{"compound": "Ag2Be6GaAlO10", "space_group": "Pm", "method": "r2SCAN meta-GGA", "shear modulus [GPa]": 93, "Young's modulus [GPa]": 242}
{"compound": "hexagonal Na2TaNbO4", "space_group": "P-6m2", "system": "carriers: electrons, per-atom: 0.05", "method": "r2SCAN meta-GGA", "superconducting temperature with 0.05 electrons per atom in r2SCAN [K]": 16.9, "superconducting temperature by anisotropic theory with 0.05 electrons per atom in r2SCAN [K]": 18.4, "electron-phonon coupling λ with 0.05 electrons per atom in r2SCAN": 1.32, "logarithmic mean energy of the phonons that couple with 0.05 electrons per atom in r2SCAN [meV]": 12.6}
{"compound": "rhombohedral Li3MgBiSe", "space_group": "R3m", "method": "r²SCAN+rVV10", "net moment [μB/atom]": 0.0}
{"compound": "rhombohedral YBe3O3F3", "space_group": "R3", "method": "r2SCAN meta-GGA", "density [g/cm³]": 3.64, "energy above competing phases [meV/atom]": 204, "cohesive energy [eV/atom]": 6.04}
{"compound": "α-PbO2-type germanium dioxide", "space_group": "Pbcn", "method": "derived from first-order quasi-harmonic phonons in HSE06 (with r²SCAN's k-mesh correction)", "spread of the thermal expansion among the three axes at 300 K by HSE06 [10⁻⁶/K]": 3.3}
{"compound": "M′-samarium tantalate", "method": "r2SCAN meta-GGA", "volume [Å³/atom]": 13}
{"compound": "tetragonal LiHg2InTe4", "space_group": "I-4", "method": "r2SCAN meta-GGA", "net moment [μB/atom]": 0.0}
{"compound": "tetragonal Hf2ZrO6", "space_group": "I4/m", "method": "r²SCAN0", "volume [Å³/atom]": 16}
{"compound": "monoclinic Al3Te5", "space_group": "P2_1", "system": "gap: G0W0, wavelength: 248, period: 100, width: 30, height: 150", "method": "Meep, on r²SCAN with the gap of G0W0@r²SCAN", "wire-grid extinction ratio at 248 nm [dB]": 44.8, "wire-grid transmittance at 248 nm [%]": 35}
{"compound": "PtAs2", "space_group": "Pa-3", "method": "HSE06 hybrid DFT", "volume [Å³/atom]": 18, "measured": "volume = 17.70 Å³/atom (diffraction)"}
{"compound": "orthorhombic TaNbMo2C2N2", "space_group": "Pmm2", "method": "r2SCAN meta-GGA", "bulk modulus [GPa]": 353}
{"compound": "tetragonal TbBeGeH", "space_group": "P4/nmm", "method": "r2SCAN meta-GGA", "volume [Å³/atom]": 14}